{"compound": "YbMg2SbBi", "space_group": "P3m1", "system": "-0.75% [0001] uniaxial strain", "method": "DFT-PBE", "average volume per atom [A^3/atom]": 29}
{"compound": "Na2LiAsO4", "space_group": "P-6m2", "method": "DFT-PBEsol", "remark": "doubtful: it includes the strain energy of another functional's geometry", "formation enthalpy [eV/atom]": -1.3}
{"compound": "In3B3P5As", "space_group": "P3m1", "method": "PET-OMAD-S (machine-learned potential)", "average volume per atom [A^3/atom]": 18}
{"compound": "half-Heusler YPdBi", "space_group": "F-43m", "method": "DFT-r2SCAN", "remark": "without LO-TO splitting", "ω_max(Γ) [cm⁻¹]": 158}
{"compound": "ordered Ba0.5Ca0.5ZrO3", "space_group": "Cmmm", "method": "MACE-MPA-0 (machine-learned potential)", "average volume per atom [A^3/atom]": 15}
{"compound": "ordered Zr0.8Hf0.2O2", "space_group": "R-3m", "system": "biaxially strained by +2% in the (0001) plane", "method": "r²SCAN+rVV10", "theoretical bandgap [eV]": 3.9}
{"compound": "W3Fe", "space_group": "R-3m", "method": "DFT-PBE", "net magnetization [μ_B/atom]": 0.6}
{"compound": "TaNbMo6", "space_group": "P4/mmm", "system": "on the lattice of TaNbCo6", "method": "DFT-PBEsol", "average nearest-neighbor distance ⟨d_NN⟩ [angstrom]": 2.526, "mean distance between the molybdenum site and the 12 closest atoms [angstrom]": 2.535}
{"compound": "Fe4SnSi3", "space_group": "R3", "method": "SevenNet-0 (machine-learned potential)", "C44 [GPa]": 45.49}
{"compound": "rock-salt InP", "space_group": "Fm-3m", "method": "DFT-r2SCAN", "average volume per atom [A^3/atom]": 21, "observed": "InP (F-43m): volume 25.41 Å³/atom (diffraction)"}
{"compound": "RuAl2", "space_group": "Fddd", "system": "+2% [100] uniaxial strain", "method": "AM05", "energy relative to the unstrained structure [meV atom⁻¹]": 5.248, "uniaxial stress (tension positive) [GPa]": 6.099}
{"compound": "α-WO3", "space_group": "P4/nmm", "method": "PET-MAD-S 1.6 (machine-learned potential)", "average volume per atom [A^3/atom]": 14, "observed": "volume 13.83 Å³/atom (diffraction)"}
{"compound": "ZrTa4C5", "space_group": "C2/m", "system": "biaxially strained by -1.2% in the (001) plane", "method": "DFT-PBE", "theoretical bandgap [eV]": 0.0}
{"compound": "Ti2WMoTe8", "space_group": "P-6m2", "method": "optB88-vdW", "remark": "doubtful: it includes the strain energy of another functional's geometry", "formation enthalpy [eV/atom]": -0.3}
{"compound": "MgScS2I", "space_group": "I-4m2", "system": "biaxially strained by -1.5% in the (001) plane", "method": "BLYP", "theoretical lowest direct bandgap [eV]": 2.086}
{"compound": "ZrReB4", "space_group": "P-6m2", "method": "DFT-PBE", "electronic DOS in a window of about ±0.4 eV centered on the Fermi energy [states/eV per atom]": 0.291}
{"compound": "ordered In0.25Ga0.75Se", "space_group": "P3m1", "method": "DFT (LDA)", "average volume per atom [A^3/atom]": 25}
{"compound": "AlN", "space_group": "F-43m", "system": "at 3 GPa", "method": "PW91", "ε_s": 8, "observed": "AlN (F-43m): static permittivity 8.07 (film, from the ellipsometric dielectric function)"}
{"compound": "KCdCl3", "space_group": "Pm-3m", "method": "WC", "theoretical lowest direct bandgap [eV]": 2.514}
{"compound": "MgAlPO5", "space_group": "P2_1/c", "system": "+1.12% shear deformation between [010] and [001]", "method": "PET-OMat-S (machine-learned potential)", "energy relative to the unstrained structure [meV atom⁻¹]": 0.237, "shearing stress [GPa]": 0.520}
{"compound": "Ag2Cu3InSn2", "space_group": "Pm", "method": "DFT-r2SCAN", "formation enthalpy [eV/atom]": 0.1}
{"compound": "H4NF Ih", "system": "biaxially strained by +1% in the (0001) plane", "method": "DFT-r2SCAN", "m_e* [m_0]": 0.63}
{"compound": "Sr2MgWO6", "space_group": "Fm-3m", "system": "at 2 GPa", "method": "DFT-PBEsol", "theoretical bandgap [eV]": 2.8, "observed": "Sr2MgWO6 (I4/m) at ambient pressure: optical gap 3.6 eV (at room temperature, from the onset of optical absorption)"}
{"compound": "NdMn4Bi12", "space_group": "Im-3", "method": "DFT-PBE", "unit cell dimension a [angstrom]": 9.980}